First-principles data

| formula | space group | case | method | remark | net moment [μB per atom] | observed |
|---|---|---|---|---|---|---|
| EuZnSbF | P4/nmm | +1.5% shear strain between [001] and [100] | PBEsol+SOC | - | 1.7 | - |
| CoPd4Ni2Ag | P4mm | - | r²SCAN | - | 0.6 | - |
| tetragonal uranium iridium germanide UIr$_{2}$Ge$_{2}$ | I4/mmm | +2% equibiaxial strain in (001) | v2-sregTM | not the ground state | 0.5 | - |
| triclinic C$_{10}$H$_{2}$CuF$_{12}$O$_{4}$ | P$\bar{1}$ | at p = 4 GPa | rVV10 | - | 0.0 | - |
| monoclinic C$_{26}$H$_{12}$Br$_{4}$FeO$_{2}$S$_{12}$ | C2/c | - | rVV10 | - | 0.1 | - |
| Sr2CrTaO6 | P4/mbm | spins ferromagnetic | WC | - | 0.3 | - |
| Fe3Ge | Pm-3m | - | DFT-LDA | - | 1.6 | net moment 1.65 μB/atom (by magnetisation measurements) |
| cubic intermetallic CrNi$_{2}$Al | Pm$\bar{3}$m | - | GGA-PBEsol | not the ground state | 0.7 | - |
| ScCr2AlO6 | R3 | +0.8% uniaxial strain along [0001] | MGGAC | - | 0.6 | - |
| tetragonal scandium manganese copper carbide Sc$_{2}$MnCuC | P4/mmm | - | HSE03 | not the ground state | 0.6 | - |
| tetragonal intermetallic UNiSn$_{5}$ | P4/mmm | - | r²SCAN | - | 0.4 | - |
| monoclinic Sm$_{4}$SnPTe$_{2}$ | P2/m | at the lattice parameters of La$_{4}$SnPTe$_{2}$ | GGA-PBEsol | - | 2.8 | - |
| UHg2 | P6/mmm | +1.2% biaxial strain in the (0001) plane | PBEsol+SOC | - | 1.0 | - |
| CrVO4-type PVO$_{4}$ | Cmcm | parallel spin alignment | optPBE-vdW | doubtful: the cell isn't fully relaxed | 0.3 | - |
| monoclinic iron cobalt telluride FeCo$_{2}$Te$_{4}$ | C2/m | - | r²SCAN | - | 0.3 | - |
| cubic chromium germanide Cr$_{3}$Ge | Fm$\bar{3}$m | +1% equibiaxial strain in (111) | r²SCAN | - | 0.5 | - |